Simulation summary

Sr2MnO2Cl2 in I4/mmm, -1.6% uniaxial strain along [001] by DFT-HSE06 => largest spin moment on one atom 4.303 μB, energy relative to the unstrained cell 1.046 meV/atom, uniaxial stress, positive in tension -1.140 GPa
cubic perovskite strontium ferrate(IV) in Pm-3m, cubic, biaxial ε∥ = -3%, (110) plane by DFT-r2SCAN (remark: without LO-TO splitting) => highest zone-center phonon frequency 630 cm-1; vs experiment: unstrained SrFeO3 (cubic perovskite, Pm-3m): highest zone-centre phonon = 559 cm⁻¹ (300 K, far-infrared ellipsometry)
BaCu2Ge2Y in P-3m1, trigonal by PET-OMat-S (machine-learned potential) (remark: without LO-TO splitting) => highest zone-center phonon frequency 193 cm-1
ordered Cd0.5Mg0.5S in Pmn2_1, orthorhombic, under uniaxial strain of +2.4% in the [001] direction by optB88-vdW => volume 24 Å³/atom